delafossite AgAlO2 in R-3m, -0.8% uniaxial strain along [1-100] by DFT-HSE06 → computed smallest direct gap 4.180 eV, energy relative to the unstrained cell 0.650 meV/atom, uniaxial stress, positive in tension -2.275 GPa
Ba4Ta2O9 in P63/m, at 4 GPa by LC-ωPBE → computed smallest direct gap 11.25 eV
orthorhombic tridymite (SiO2) in C2221, +3.6% shear strain between [001] and [100] by DFT-PBEsol (remark: doubtful) → hole mass (harmonic mean over directions) 2.378 m_e
HfLaO6Sb in P312 by DFT-r2SCAN → lattice constant a 5.383 Å, lattice constant c 5.148 Å, density 6.878 g/cm³, mean distance to the nearest neighbour 2.055 Å
Lu2SbTe in Fd-3m by SCAN+rVV10 → density of states within about 0.4 eV of the Fermi level 0.352 states/eV per atom
Pd8Ru in I4/mmm by DFT-PBEsol → bulk modulus 208 GPa
Y3Co7Pt2 in R-3m by DFT-r2SCAN → elastic constant C44 -22.04 GPa, largest spin moment on one atom 1.721 μB
BrCrS in Pmmn, on the lattice of CrSCl by v2-sregTM → magnetic moment 1.00 μB/atom [lab value: unstrained BrCrS (orthorhombic layered van der Waals, Pmmn): saturation moment per atom = 0.9167 μB (single crystal, in a saturating field, magnetization)]
CoGeIn2O6 in R3 by rMS-RPBEl → magnetic moment 0.30 μB/atom
InN4Sc2Y in P2/m by DFT-PBEsol (remark: doubtful) → static dielectric constant 53.1
FePd2Se2 in Ibam, -0.8% uniaxial strain along [010] by DFT-r2SCAN (remark: doubtful) → energy relative to the unstrained cell 0.187 meV/atom, uniaxial stress, positive in tension -0.448 GPa
B5AlN4P2 in R3 by PBE0 → computed band gap 4.01 eV
YSc4Ir5 in P4/mmm by DFT-PBEsol → formation energy -0.95 eV/atom
CrO2Zn in R-3m by DFT-PBEsol → volume 11.2 Å³/atom
Cl4PbRb2 in C2/m by DFT-r2SCAN → hole mass (harmonic mean over directions) 2.068 m_e
Ga2O6V7 in C2/m, on the lattice of Ti7Ga2O6 by DFT-PBEsol (remark: doubtful: the run may have ended in a false, metastable or unconverged electronic or spin state) → magnetic moment 0.17 μB/atom